{"compound": "TaGe2", "space_group": "C2/m", "method": "SOGGA", "volume [Å³ per atom]": 17.1, "measured": "TaGe2 (P6222): volume = 15.79 Å³/atom (diffraction)"}
{"compound": "MoZn7", "space_group": "Fm-3m", "method": "GGA-PBEsol", "volume [Å³ per atom]": 14.1}
{"compound": "CoAg5", "space_group": "P4/mmm", "method": "MACE-MPA-0 (machine-learned potential)", "volume [Å³ per atom]": 16.9}
{"compound": "A15 V3Al", "system": "(001) in-plane biaxial strain of +0.5%", "method": "BEEF-vdW", "volume [Å³ per atom]": 13.9}
{"compound": "Sn5S7", "space_group": "P-3m1", "method": "r²SCAN+rVV10", "volume [Å³ per atom]": 23.2}
{"compound": "Ga3Y4BN8", "space_group": "P3m1", "method": "GGA-PBEsol", "volume [Å³ per atom]": 14.0}
{"compound": "InAl3As4", "space_group": "P2/c", "method": "MACE-MPA-0 (machine-learned potential)", "volume [Å³ per atom]": 19.7}
{"compound": "C8H7SbO2", "space_group": "P21", "method": "r²SCAN+D3(BJ)", "volume [Å³ per atom]": 11.7}
{"compound": "Se", "space_group": "Pm-3m", "system": "external pressure of 1.5 GPa", "method": "PET-OMat-S (machine-learned potential)", "volume [Å³ per atom]": 22.2, "measured": "Se (P21/c) at ambient pressure: volume = 29.81 Å³/atom (299 K, diffraction)"}
{"compound": "MnPd3Cu4", "space_group": "Immm", "method": "MACE-MPA-0 (machine-learned potential)", "volume [Å³ per atom]": 13.7}
{"compound": "In5C3P", "space_group": "P63mc", "method": "r²SCAN", "volume [Å³ per atom]": 18.7}
{"compound": "AgIn4", "space_group": "R-3m", "method": "r²SCAN", "volume [Å³ per atom]": 24.1}
{"compound": "V5Cr3", "space_group": "P4/mmm", "system": "uniaxially strained by +1% along [110]", "method": "GGA-PBEsol", "volume [Å³ per atom]": 12.2}
{"compound": "Ga4SbSe3", "space_group": "I4/mmm", "method": "MACE-MPA-0 (machine-learned potential)", "volume [Å³ per atom]": 21.8}
{"compound": "WNiRu", "space_group": "Cmmm", "method": "GGA-PBEsol", "volume [Å³ per atom]": 13.2}
{"compound": "Au2AlFeO4", "space_group": "R-3m", "method": "HSE06", "volume [Å³ per atom]": 11.8}
{"compound": "Ni3In2Bi", "space_group": "P6/mmm", "method": "LDA", "volume [Å³ per atom]": 16.8}
{"compound": "Ba2CuNi3P8", "space_group": "P-4m2", "system": "uniaxially strained by -1.2% along [110]", "method": "GAM", "volume [Å³ per atom]": 17.7}
{"compound": "MgHg3Se3Te", "space_group": "P3m1", "system": "(11-20) in-plane biaxial strain of +1.5%", "method": "MS0", "volume [Å³ per atom]": 30.2}
{"compound": "Cd2STe", "space_group": "R3m", "system": "R3m order with 38% unlike pairs", "method": "Stillinger-Weber (force field)", "volume [Å³ per atom]": 29.1}
{"compound": "Fe2Sb3", "space_group": "R-3c", "system": "(0001) in-plane biaxial strain of -1.5%", "method": "HSE06", "remark": "doubtful", "volume [Å³ per atom]": 21.8}
{"compound": "CrV2MoN4", "space_group": "P-3m1", "system": "+2% biaxial strain in the (0001) plane", "method": "GGA-PBEsol", "volume [Å³ per atom]": 8.9}
{"compound": "Ca2NbO4", "space_group": "I4/mmm", "method": "GGA-PBEsol", "volume [Å³ per atom]": 13.3}
{"compound": "CrAu2", "space_group": "I4/mmm", "system": "uniaxially strained by -1.2% along [001]", "method": "GGA-PBEsol", "volume [Å³ per atom]": 16.2}